Simulation summary

Calculations on Ga6 Nb1 Ta1 in P4/mmm, No. 123 (ε_biax = +3% in the (001) plane) with MS2 yield a density of states within about 0.2 eV of the Fermi energy of 0.180 states/eV per atom.

With DFT-PBE, we obtain for Al8 N1 P7 in R3m, No. 160 an atomic volume of 19.5 Å^3/atom.

With DFT-PBEsol, we obtain for CuPt-ordered Ga2PAs (uniaxial strain ∥ [0001]: +3%) (remark: without LO-TO splitting) a maximum zone-center phonon frequency (no LO-TO splitting) of 343 cm^-1.

Calculations on Sb in Pm-3m, No. 221 (at 1.5 GPa) with DFT-PBE yield a theoretical band-gap energy of 0.00 eV. Experiment gives Sb (amorphous) at ambient pressure a band gap of 0.1 eV.

Calculations on Ga1 In3 Te4 in P3m1, No. 156 (ε_biax = -2% in the (0001) plane) with r2SCAN+D3(BJ) yield an atomic volume of 33.6 Å^3/atom.

With PET-MAD-S 1.6 (machine-learned potential), we obtain for Hf1 Nb1 O6 Pb2 in P4/mmm, No. 123 an atomic volume of 13.7 Å^3/atom.

With SevenNet-l3i5+D3(BJ) (machine-learned potential), we obtain for Ga3 In1 Se4 in P3m1, No. 156 (ε_biax = -1% in the (0001) plane) (remark: without LO-TO splitting) a maximum zone-center phonon frequency (no LO-TO splitting) of 283 cm^-1.

Calculations on InSbOF5 in C2/m (+6.75% shear strain between [001] and [010]) with SevenNet-0 (machine-learned potential) yield a total energy per atom referenced to zero strain of 2.663 meV per atom and a shearing stress of 0.852 GPa.

With DFT-PBEsol, we obtain for Li2 Nb1 O6 Ta1 in R3, No. 146 a hole effective mass (harmonic mean over directions) of 2.078 m_0.

With DFT-r2SCAN, we obtain for matlockite (PbFCl) in P4/nmm, No. 129 (remark: without LO-TO splitting) a maximum zone-center phonon frequency (no LO-TO splitting) of 295 cm^-1.

Calculations on an atomically thin sheet of Cl4 Ge1 Sn1 (keeping the CdSnCl4 lattice) with HSE03 yield a theoretical direct band gap of 3.489 eV.

Calculations on hexagonal Y2O3 in P-3m1, No. 164 (ε_biax = +1% in the (11-20) plane) with MS2 yield a theoretical band-gap energy of 4.48 eV. In the lab, unstrained Y2O3 (bixbyite, Ia-3) shows a band gap of 5.5 eV.

Calculations on rock-salt CsCl in Fm-3m, No. 225 (uniaxial strain ∥ [111]: -0.5%) with DFT-PBEsol yield an atomic volume of 41.0 Å^3/atom. As measured, unstrained CsCl (Fm-3m) has a volume of 43.24 Å³/atom (diffraction).

Calculations on NaZnO4 in P2/m with DFT-PBEsol (remark: doubtful: the average over energy may be far from the value at the Fermi level itself, and can even change the other way) yield a density of states within about 0.2 eV of the Fermi energy of 0.742 states/eV per atom.

Calculations on C2 Mg1 Nb1 in P4/mmm, No. 123 with MACE-MPA-0 (machine-learned potential) yield a lowest optical-branch frequency at the BZ center (negative for an imaginary mode) of -192.3 cm^-1.

Calculations on LN-type ZnSnO3 with HSE06@PBE yield a theoretical band-gap energy of 3.13 eV. When it is measured, the band gap is 3.4 eV.

With HSE06@PBE, we obtain for Cs1 F3 Pb1 in Pm-3m, No. 221 (keeping the CsCaF3 lattice) a theoretical direct band gap of 2.271 eV.

With PBEsol+D3(BJ), we obtain for Ag2 Au1 Sb1 in P-6m2, No. 187 (remark: doubtful) a ⟨vF⟩ of 9.873 10⁵ m/s.

Calculations on Ge1 Sc2 Se2 Te2 in I-4m2, No. 119 (uniaxial strain ∥ [100]: +2%) with PET-OMAD-S (machine-learned potential) yield a total energy per atom referenced to zero strain of 4.004 meV per atom and a tension-positive uniaxial stress of 2.413 GPa.

With DFT-PBEsol, we obtain for Ge8 Lu4 Pd1 in Pmm2, No. 25 a lattice parameter along the a axis of 3.892 angstrom, a b-axis length of 3.969 angstrom, a cell parameter along the c axis of 16.02 angstrom, a crystallographic density Dx of 9.309 g/cm³, an average nearest-neighbor distance ⟨dNN⟩ of 2.669 angstrom and a shortest Pd–neighbor distance in the first coordination shell of 2.400 angstrom.

With DFT-PBE, we obtain for wurtzite CdTe in P63mc (-3% biaxial strain in the (0001) plane) a lattice parameter along the a axis of 4.535 angstrom, a cell parameter along the c axis of 7.838 angstrom, a crystallographic density Dx of 5.709 g/cm³, an average nearest-neighbor distance ⟨dNN⟩ of 2.827 angstrom, a shortest Te–neighbor distance in the first coordination shell of 2.827 angstrom and a maximum distance from Te to its first-shell neighbors of 2.854 angstrom. As measured, unstrained CdTe (hexagonal, P63mc) has a = 4.57, c = 7.47 Å. As measured, unstrained CdTe (wurtzite, P63mc) has a density of 5.9 g/cm³ (300 K).

Calculations on an atomically thin sheet of Mo1 Te2 with PET-OMat-S (machine-learned potential) yield a lowest optical-branch frequency at the BZ center (negative for an imaginary mode) of 114.8 cm^-1.

With HSEsol, we obtain for a sheet of WMo3O12 a theoretical band-gap energy of 1.07 eV.

With DFT-PBEsol, we obtain for Cu2 S4 Ta1 Tl1 in Ama2, No. 40 (ε_biax = +1.2% in the (001) plane) a lattice parameter along the a axis of 7.375 angstrom, a b-axis length of 18.18 angstrom, a cell parameter along the c axis of 5.470 angstrom, a crystallographic density Dx of 5.800 g/cm³, an average nearest-neighbor distance ⟨dNN⟩ of 2.397 angstrom and a shortest Tl–neighbor distance in the first coordination shell of 3.083 angstrom. Experiment gives Cu2 S4 Ta1 Tl1 (Ama2) a = 7.387, b = 18.092, c = 5.523 Å (diffraction, on the paper's own axes).